DFT results

Compound & Symmetry & System & Method & Remark & Result & experiment \\
\hline
Ta2As & P-62m & - & LAK & - & N(E) within ~0.2 eV of EF 0.454 states/eV per atom & - \\
Ge2ZrTiO8 & Imm2 & - & PBEsol & without LO-TO splitting & highest optical phonon frequency at Γ 815 cm^-1 & - \\
PtSnS4 & P-3m1 & - & PBE0 & - & calculated min. direct gap 2.919 eV & - \\
Ti2AlN & P63/mmc & -0.5% biaxial strain in the (0001) plane & r2SCAN & - & wavenumber of the lowest-lying optical phonon at the Brillouin zone centre (negative if imaginary) 108.7 cm^-1 & - \\
lead(II) sulfide & P2_1/m & at p = 6 GPa & HSE06 & without LO-TO splitting & highest optical phonon frequency at Γ 283 cm^-1 & PbS (Fm-3m) at ambient pressure: highest zone-centre phonon = 65 cm⁻¹ (at 300 K) \\
Ca2SbN3 & C2/c & - & HSE06 & - & mean atomic volume 15.8 Å³ per atom & - \\
ordered Mg0.25Cd1.75C & P-43m & - & PBEsol & - & N(E) within ~0.4 eV of EF 0.103 states/eV per atom; highest zone-center phonon frequency of the computed cell 401.2 cm^-1 & - \\
IrCsRb2Cl6 & I4/m & - & r2SCAN & - & calculated band gap 2.51 eV & - \\
Lu2Zn2Al4SiGe & Amm2 & - & PET-OMat-S (machine-learned potential) & - & mean atomic volume 18.1 Å³ per atom & - \\
ZnCdMgO3 & Cm & - & HSEsol & - & calculated band gap 2.29 eV & - \\
CdPd6Hf & P4/mmm & - & PET-OMat-S (machine-learned potential) & - & E_form -0.61 eV per atom & - \\
MoTi2NbB4 & Amm2 & - & r2SCAN+D3(BJ) & - & N(E) within ~0.2 eV of EF 0.296 states/eV per atom & - \\
CsKH2I4 & I422 & at 1.5 GPa & CHGNet 0.3.0 (machine-learned potential) & without LO-TO splitting & highest optical phonon frequency at Γ 320 cm^-1 & - \\
Ca2Cu2Ga & C2/m & - & HSE12s & - & calculated band gap 0.00 eV & - \\
cubic perovskite rubidium magnesium chloride & - & under biaxial strain of -1% in the (110) plane & HSE06 & - & calculated band gap 5.71 eV & - \\
ordered BaTe0.25Se0.75 & R-3m & - & r2SCAN & - & theoretical density 4.935 g cm⁻³; average nearest-neighbor distance 3.358 Å; lattice parameter along the a axis 4.769 Å; c-axis length 46.84 Å; Ba-site bond length averaged over the 6 nearest neighbours 3.376 Å & - \\